formula, space group, case, observed, theory, remark, result
Zr2NiAu, Pmc21, -, -, DFT-r2SCAN, -, density of states within about 0.2 eV of the Fermi level 0.898 states/eV per atom
iron monoxide, P63/mmc, spins parallel, "FeO (R-3m): volume 10.04 Å³/atom (12 K, diffraction)", LDA+U, -, volume 10.8 Å³/atom
W6Os7, R-3m, -, -, DFT-r2SCAN, without LO-TO splitting, top optical phonon 266 cm-1
MnFe2Al3, P4/mmm, -, -, DFT-r2SCAN, doubtful: it relaxed to a cell whose proportions differ from the given one's by over 8%; without LO-TO splitting, top optical phonon 365 cm-1
NaLiMgZrSe4, P2/m, -1.5% uniaxial strain along [100], -, DFT-HSE06, -, longest distance from Zr to its first shell of neighbours 2.725 Å; mean transverse strain 0.349 %
Ga5B3N7As, P3m1, -, -, rVV10, -, volume 11.1 Å³/atom
CB4Cl6O, R3m, at 1 GPa, -, GLLB-SC, doubtful, hole mass (harmonic mean over directions) 4.392 m_e
Pb3Hg2S3Te2, I-4m2, -, -, DFT-HSE06, -, volume 35.7 Å³/atom